Simulation summary

Compound	Symmetry	Case	Functional	Result	measured
CN$_4$Nb$_4$Ti	C2/m, monoclinic	+3% uniaxial deformation along [100]	r²SCAN	lattice constant a 10.65 Å; lattice constant b 3.069 Å; lattice constant c 7.644 Å; density 7.534 g/cm³; mean distance to the nearest neighbour 2.159 Å; shortest distance from N to its first shell of neighbours 2.131 Å	-
S$_2$Se$_2$TaW	P3m1, trigonal	ε$_{biax}$ = -0.8% in the (0001) plane	PBE+D3(BJ)	lattice constant a 3.263 Å; lattice constant c 12.38 Å; density 8.535 g/cm³; mean distance to the nearest neighbour 2.474 Å; shortest distance from S to its first shell of neighbours 2.420 Å; longest distance from S to its first shell of neighbours 2.445 Å	-
BaPt$_2$S$_3$	P4$_1$2$_1$2, tetragonal	ε$_{biax}$ = +1.6% in the (001) plane	GGA-PBE	lattice constant a 6.977 Å; lattice constant c 12.24 Å; density 6.955 g/cm³; mean distance to the nearest neighbour 2.474 Å; shortest distance from Pt to its first shell of neighbours 2.319 Å; longest distance from Pt to its first shell of neighbours 2.360 Å	unstrained BaPt2S3 (P41212): a = 6.765, c = 12.349 Å (diffraction)
Ge3C	P2/m	+1.2% biaxial strain in the (001) plane	r²SCAN	lattice constant a 6.082 Å; lattice constant b 3.660 Å; lattice constant c 6.409 Å; density 5.353 g/cm³; mean distance to the nearest neighbour 2.029 Å; shortest distance from C to its first shell of neighbours 1.508 Å	-
trigonal Cr$_2$K$_3$NaO$_8$	-	+1% uniaxial deformation along [0001]	GGA-PBEsol	lattice constant a 5.812 Å; lattice constant c 7.560 Å; density 2.796 g/cm³; mean distance to the nearest neighbour 1.920 Å; shortest distance from K to its first shell of neighbours 2.593 Å; longest distance from K to its first shell of neighbours 2.907 Å	unstrained Cr2K3NaO8 (hexagonal, P-3m1): density 2.767 g/cm³; unstrained Cr2K3NaO8 (P-3m1): a = 5.858, c = 7.523 Å (diffraction)
Li2PtGa	F-43m	-	GGA-PBEsol	lattice constant a 5.985 Å; density 8.633 g/cm³; mean distance to the nearest neighbour 2.592 Å	a = 6.069 Å (diffraction)
AlGaSb$_2$	R3m, rhombohedral	-	GGA-PBEsol	lattice constant a 4.339 Å; lattice constant c 21.25 Å; density 4.893 g/cm³; mean distance to the nearest neighbour 2.652 Å; shortest distance from Sb to its first shell of neighbours 2.649 Å; longest distance from Sb to its first shell of neighbours 2.668 Å	-
Hf$_3$O$_8$Zr	P-42m, tetragonal	ε$_{biax}$ = -1% in the (001) plane	GGA-PBEsol	lattice constant a 4.986 Å; lattice constant c 5.166 Å; density 9.761 g/cm³; mean distance to the nearest neighbour 2.048 Å; shortest distance from Hf to its first shell of neighbours 2.040 Å; longest distance from Hf to its first shell of neighbours 2.050 Å	-